Simulation summary

monoclinic In$_{3}$YLa$_{2}$S$_{6}$ (C2/m), +2.25% isotropic strain within the (010) plane by PET-OMat-S (machine-learned potential) => volume 29.0 Å³ per atom
orthorhombic Pt$_{6}$Co$_{5}$Mo (Immm), at a pressure of 4 GPa by SevenNet-l3i5 (machine-learned potential) => volume 13.6 Å³ per atom
CaTiGe2O7 (C2), -1% biaxial strain in the (001) plane by DFT-HSE06 => volume 12.3 Å³ per atom
tetragonal Bi$_{3}$PdRh$_{4}$La$_{2}$ (P$\bar{4}$m2) by DFT-r2SCAN => volume 22.1 Å³ per atom
Cs2KRbTe6 (Cm) by DFT-HSE06 => volume 44.1 Å³ per atom
MnP-type ZrTe (Pnma) by MS-PBEl => volume 24.4 Å³ per atom [observed: volume = 24.20 Å³/atom (293 K, diffraction)]
trigonal ordered W$_{0.25}$Mo$_{0.75}$S$_{0.5}$Se$_{1.5}$ (P3m1) by rev-vdW-DF2 => volume 19.8 Å³ per atom
tetragonal TaAu$_{3}$Se$_{4}$ (P$\bar{4}$2m) by PET-OMat-S (machine-learned potential) => volume 25.8 Å³ per atom
monoclinic Ni$_{3}$CoTi$_{4}$Si$_{4}$ (Pm) by DFT-PBEsol => volume 12.8 Å³ per atom
cubic SnU (Pm$\bar{3}$m) by SevenNet-l3i5 (machine-learned potential) => volume 26.0 Å³ per atom
tetragonal Pt$_{3}$Co$_{4}$Ti (I4/mmm), at a pressure of 9 GPa by PET-OMat-S (machine-learned potential) => volume 12.6 Å³ per atom
trigonal Nb$_{3}$Ti$_{3}$CN$_{5}$ (P3m1) by DFT-PBEsol => volume 10.0 Å³ per atom
triclinic CaGe$_{2}$O$_{5}$, +2% isotropic strain within the (010) plane by DFT-r2SCAN => volume 11.8 Å³ per atom [observed: unstrained CaGe2O5 (P-1): volume = 11.35 Å³/atom (diffraction)]
orthorhombic Ta$_{2}$O$_{5}$ (Pbam), -2% strain applied along the [100] axis by DFT-PBEsol => volume 17.2 Å³ per atom [observed: unstrained Ta2O5 (Pmmm): volume = 12.73 Å³/atom (diffraction)]
monoclinic CaBa$_{2}$B$_{2}$Se$_{6}$ (C2/m) by PET-OMat-S (machine-learned potential) => volume 28.4 Å³ per atom
rhombohedral Al$_{4}$PtRh$_{3}$ (R$\bar{3}$m) by PET-OMat-S (machine-learned potential) => volume 13.8 Å³ per atom